Calculated properties

crystal  space group  system  functional  remark  result  measured
rutile magnesium fluoride  -  -  DFT-PBEsol  -  calculated direct gap Eg,dir 6.891 eV  band gap = 12.4 eV (reflectance)
Cd4SeSTe2  Pm  -  PET-MAD-S 1.6 (machine-learned potential)  -  ΔE_mix vs. P3m1 Cd2STe and P3m1 Cd2SeTe 0.162 meV per atom  -
NaKCl2  P4/mmm  neutral Na vacancy (V(Na)), 32-atom host supercell  DFT-r2SCAN  -  total spin moment per cell 0.920 Bohr magnetons; highest spin magnetic moment among all atomic sites 0.062 Bohr magnetons  -
Bi2Sb2S3Te2Se  Cm  -  PBE+D3(BJ)  -  calculated electronic band gap 0.34 eV  -
YScN2  P4/mmm  (110) surface, d_slab = 21.3 Å  DFT-PBEsol  doubtful: it includes the strain energy of another functional's geometry  surface formation energy 1.07 J/m^2  -
greenockite (cadmium sulfide)  -  (10-10) surface, d_slab = 7.1 Å  PBE+D3(BJ)  -  valence band maximum below the vacuum level 5.92 eV  CdS (P63mc): ionisation energy = 7.26 eV (photoemission)
Ga2TeSe  P3m1  2D sheet, 2-layer  DFT (LDA)  doubtful  CBM depth below vacuum 4.25 eV  -
ZrTi7N4  Amm2  (010) surface, d_slab = 3.5 Å  DFT-PBE  -  vacuum work function 3.73 eV  -
Heusler Ru2TiSn  Fm-3m  (110) surface, 4.4 Å film  PET-OMAD-S (machine-learned potential)  -  surface formation energy 2.00 J/m^2  -
InGaNAs  R3m  -  PET-MAD-S 1.6 (machine-learned potential)  without LO-TO splitting  top zone-centre optical mode 556 cm^-1  -
Pb (lead)  -  (001) slab, approximately 7 Å thick, with Sb on the outermost Pb sites  BLYP  -  vacuum work function 4.50 eV  -
GeSi3  R3m  (11-20) surface, slab thickness 3.9 Å, H-passivated  DFT-PBE  -  calculated direct gap Eg,dir 2.133 eV  -
Sc3In2N5  C2/m  substitutional O impurity at the N site (O(N)) (next to 4 In and 2 Sc), 1-in-15 replacement  DFT-PBE  -  unit-cell edge length a 10.79 Å; b-axis length 3.259 Å; lattice parameter c 7.947 Å; mean dopant–neighbour distance over the 6 closest atoms 2.366 Å; relative change in mean atomic volume 0.071 %  -
CuZnO2  P-4m2  substitutional Al impurity at the Zn site (Al(Zn)), 1-in-8 replacement  DFT-r2SCAN  doubtful: it includes the strain energy of another functional's geometry  substitutional energy -4.65 eV  -
α-calcium fluoride  -  -  DFT-r2SCAN  -  calculated largest gap near EF 7.982 eV; calculated ε(lowest unoccupied) − ε(highest occupied) 7.982 eV  band gap = 12.1 eV
NiAs-type chromium monotelluride  P63/mmc  (10-10) surface, d_slab = 3.5 Å  DFT (LDA)  -  vacuum work function 4.70 eV  -